Computed values

Experimentally, unstrained SiC (19H, P3m1) has a = 3.08, c = 47.85 Å. Experimentally, unstrained SiC (6H, P63mc) has a density of 3.21 g/cm³. With DFT-r2SCAN, we obtain for 21H-SiC (+3% biaxial strain in the (0001) plane) a cell length a of 3.171 Å, a lattice constant c of 52.60 Å, a theoretical density of 3.052 g/cm³, a mean nearest-neighbour distance of 1.893 Å, a minimum first-shell distance around C of 1.891 Å and a d_max from C to its first coordination shell of 1.932 Å.

Calculations on MgRh4Al3 [Cmmm] (+1% biaxial strain in the (001) plane) with DFT-PBEsol yield a N(E) within ~0.2 eV of E_F of 0.182 states/eV per atom, a strain-induced change in total energy of 2.789 meV/atom and a mean in-plane stress σ_∥ (positive = tensile) of 3.485 GPa.

Calculations on TiMo2Al2 [P4/mbm] with DFT-r2SCAN yield a N(E) within ~0.2 eV of E_F of 0.317 states/eV per atom.

With r2SCAN+D3(BJ), we obtain for SbAs₅S₃Se₆ [Cm] (-3% uniaxial strain along [100]) a d_max from S to its first coordination shell of 2.969 Å and a mean transverse normal strain of 1.129 %.

With DFT-PBEsol, we obtain for Pb2SnTiO6 [P4/mmm] a formation enthalpy of -1.92 eV/atom.

With DFT-PBEsol, we obtain for Na2TaVS4 [P-6] (remark: doubtful: two programs disagree under PBEsol) a median photon energy hν for optical transitions of 2.940 eV.

Calculations on W₂Si₃Ge [Amm2] (+2.4% uniaxial strain along [100], other dimensions held) with BLYP yield a theoretical band gap of 0.00 eV.

Calculations on V₃MoC₄ (vanadium molybdenum carbide) [P4/mmm] with DFT-r2SCAN yield a second-order elastic constant C44 of 190.6 GPa, a Poisson's ratio (Hill) of 0.229, a longitudinal acoustic velocity (polycrystalline average) of 9.633 km/s, a v_t (polycrystal) of 5.711 km/s and a Debye temperature (elastic) of 894.9 K.

With MACE-MPA-0 (machine-learned potential), we obtain for BeIn₅O₈ (beryllium indium oxide) [F4̄3m] a formation enthalpy of -1.66 eV/atom.

Measurements on Fe3Pb4O8Cl (P4/mmm) find an ordered moment of 3.94 μB (for Fe, at 10 K, by neutron diffraction, on a powder). Calculations on hematophanite (Fe₃Pb₄O₈Cl) (at 3 GPa) with SCAN yield a N(E) within ~0.4 eV of E_F of 0.178 states/eV per atom, a spin polarization near E_F of -63.05 % and a maximum local spin moment of 4.101 μ_B.

With DFT (LDA), we obtain for a 2D form of B₂NSb (remark: doubtful: the gap is so narrow that the bands may be crossed or inverted) a theoretical lowest direct bandgap of 0.080 eV.

With DFT-PBEsol, we obtain for Sr₅N₂Se₂ [C2/m] (at 4 GPa) a reciprocal of the direction-averaged inverse hole effective mass of 1.016 m_e.